## Bi2Sb2S3Se3 in R3m, at 2 GPa
PBE+D3(BJ) results
a-axis length: 3.978 Å
cell length c: 54.16 Å
mass density: 6.677 g/cc
⟨dNN⟩: 2.768 Å
shortest Sb–neighbor distance in the first coordination shell: 2.670 Å
distance from Sb to its farthest first-shell neighbor: 2.946 Å

## intermetallic TaV2W3 in Cmmm
DFT (LDA) results
E_form: -0.06 eV atom⁻¹

## tricadmium silicate (Cd3SiO5) in P4/nmm, +1% biaxial strain in the (001) plane, other dimensions held
DFT-PBEsol results
remark: doubtful
orientationally averaged effective hole mass (harmonic average): 1.163 m_0

## NbWV2O8 in Pmmm
MACE-MPA-0 (machine-learned potential) results
volume: 11.6 Å3/atom

## titanium orthosilicate (TiSiO4) in Cmmm
rigid-ion Morse (force field) results
incompressibility: 268 GPa

## GeSi3C6 in R3m, at 2 GPa
GFN1-xTB (tight binding) results
volume: 10.5 Å3/atom

## silver scandium fluoride (AgScF4) in R-3m, on the lattice of NaScF4
rev-vdW-DF2 results
me*: 0.58 m_0

## germanium(II) oxide (GeO), 2D sheet
DFT-PBEsol results
electron affinity (EA): 3.48 eV

## germanium-I
DFT-PBEsol results
Vickers hardness HV from an empirical formula: 6.921 GPa
isotropic aggregate VP: 4.964 km/s
transverse wave speed cT in a polycrystalline solid: 2.967 km/s
ΘD (elastic): 342.9 K
experiment: Knoop hardness 7.65 GPa, longitudinal speed of sound 5.5 km/s (single crystal), transverse speed of sound 3.18 km/s (298 K, quasi-isotropic), Debye temperature 374 K (pure)

## magnesium copper oxide (MgCuO2) in P4mm
rev-vdW-DF2 results
a-axis length: 3.903 Å
mass density: 3.796 g/cc
⟨dNN⟩: 1.962 Å

## K2SbNbO6 in Fm-3m
DFT-PBEsol results
remark: without LO-TO splitting
highest Γ-point phonon frequency: 853 cm^-1

## SiGe5N8 in Pm, +1.5% uniaxial strain along [001], other dimensions held
DFT-r2SCAN results
remark: doubtful
orientationally averaged effective hole mass (harmonic average): 4.703 m_0

## zirconium tantalum carbide (ZrTa3C4) in Pmmm
PET-OMat-S (machine-learned potential) results
minimum optical phonon frequency ω_min at the Γ point (imaginary modes negative): 80.74 cm^-1

## BaSrZr2O6 in Amm2
DFT (LDA) results
orientationally averaged effective hole mass (harmonic average): 1.267 m_0

## yttrium aluminum indium nitride (Y3AlIn2N6) in P31m
DFT-PBEsol results
theoretical Eg: 0.71 eV

## mercury zinc telluride (HgZnTe2) in P3m1, +1.5% uniaxial strain along [0001]
DFT (LDA) results
theoretical Eg: 0.00 eV